First-principles data

hybrid DFT (HSE06) gives ordered Cd0.5Zn0.5Te (Pmc21) a calculated electronic band gap of 1.8 eV.
DFT (r2SCAN) gives NbCrC2 (P4/mmm) a D_calc of 6.734 g cm⁻³, a mean nearest-neighbour (NN) spacing of 2.165 Å, an average bond length from Nb to its 6 closest atoms of 2.184 Å and an average bond length from Cr to its 6 closest atoms of 2.184 Å.
HSE12 predicts that the niobium copper gallium carbide Nb4CuGaC2 (P-6m2) has a density of states N(E) averaged over approximately EF ± 0.2 eV of 0.305 states/eV per atom.
DFT (r2SCAN) predicts that the Ti-Pd-In-Ga compound Ti2Pd2InGa (P-6m2) has a ρph(300 K) in the ab plane of 76.46 μΩ·cm, a phonon-induced electrical resistivity in the c direction at room temperature of 24.82 μΩ·cm, an electron-phonon interaction constant lambda of 0.734 and an electron MFP at room temperature of 2.852 nm.
DFT (PBEsol) predicts that MgRhPdGa (F-43m) has a K0 of 157 GPa.
DFT-LDA predicts that inverse Heusler Fe2CoGa (remark: doubtful: it includes the strain energy of another functional's geometry) has a formation energy of -0.1 eV atom⁻¹.
DFT (PBEsol) gives ZnSc2InN (P4/mmm) (on the lattice of MgSc2InN) an intrinsic resistivity at 300 K of 46 μΩ·cm.
DFT (PBEsol) gives In4AlSb4As (Imm2) a θD^el of 213.2 K.
DFT (r2SCAN) gives the cesium copper fluoride CsCuF5 (Immm) a density of states N(E) averaged over approximately EF ± 0.2 eV of 0.091 states/eV per atom, a VRH shear modulus G of 15.39 GPa, a polycrystalline Young's modulus (Hill) of 39.19 GPa, a ν (Hill average) of 0.273, a longitudinal acoustic velocity (polycrystalline average) of 3.398 km s⁻¹ and a transverse wave speed cT in a polycrystalline solid of 1.899 km s⁻¹.
GAM predicts that the rubidium potassium lithium telluride RbKLi2Te2 (P4mm) has a me* of 0.23 m_0.
DFT (r2SCAN) predicts that the Y-Ni-Zn compound YNiZn4 (P-6m2) has a product of resistivity and electron mean free path along the c direction of 9.979 10⁻¹⁶ Ω m².
PBEsol+D3 gives the cadmium mercury zinc telluride CdHgZn2Te4 (P-4m2) a θD^el of 143.9 K.
WC predicts that the Ca-Ag-Ga compound CaAg2Ga4 (I4/mmm) has a calculated electronic band gap of 0.0 eV.
hybrid DFT (HSE06) gives Tl3TeBr (C2/m) (-3% biaxial strain in the (100) plane) a frequency of the lowest Γ-point optical mode (negative values denote imaginary frequencies) of 12.75 cm^-1.
OFR2 predicts that YSn (Cmcm) has a density of states N(E) averaged over approximately EF ± 0.2 eV of 0.533 states/eV per atom and an average Fermi velocity of 4.730 10⁵ m/s.
DFT (PBEsol) predicts that ordered Ga0.75Al0.25N (R-3m) has a calculated electronic band gap of 1.3 eV. Measurements on Ga0.75Al0.25N (alloy, P63mc) find a band gap of 3.95 eV (film, 106 nm, 300 K, spectroscopic ellipsometry).
DFT (PBEsol) gives the zirconium gallium silicide Zr2GaSi2 (C2/c) a θD^el of 405.2 K.
DFT (PBEsol) gives beta-SrCN2 (at 4 GPa) a harmonic mean of the directional hole effective masses of 0.806 m_0.
DFT-LDA predicts that ordered Pd2Ge0.5Si0.5 (P4mm) (on the lattice of Ni4GeSi) has a density of states N(E) averaged over approximately EF ± 0.2 eV of 0.122 states/eV per atom.
MACE-MPA-0 (machine-learned potential) gives the rubidium lithium scandium antimonide RbLi2ScSb2 (P-3m1) a formation energy of -0.7 eV atom⁻¹.
DFT (PBEsol) predicts that Na2HgSnCl6 (R3) has a frequency of the lowest Γ-point optical mode (negative values denote imaginary frequencies) of 51.64 cm^-1.
DFT (r2SCAN) predicts that the Ta-Ag-Al compound TaAg2Al3 (P4mm) has a density of states N(E) averaged over approximately EF ± 0.2 eV of 0.408 states/eV per atom, a polarization-averaged intraband plasma energy of 5.045 eV, an intraband plasma energy for polarisation parallel to the basal plane of 5.536 eV, a c-axis unscreened plasma energy of 3.881 eV, a (ρλ)_avg over directions of 12.69 10⁻¹⁶ Ω m² and a ρλ figure of merit for basal-plane transport of 10.85 10⁻¹⁶ Ω m².
HSE06+D3(BJ) gives 1T-TiTe2 (P-3m1) (+1% uniaxial strain along [1-100]) a frequency of the lowest Γ-point optical mode (negative values denote imaginary frequencies) of 113.2 cm^-1.
HSEsol gives the Mn-Pt compound MnPt (Pmma) (remark: not the ground state; doubtful) a mean atomic volume of 15 Å³ per atom. In experiments on MnPt (P4/mmm), the volume is 14.66 Å³/atom (diffraction).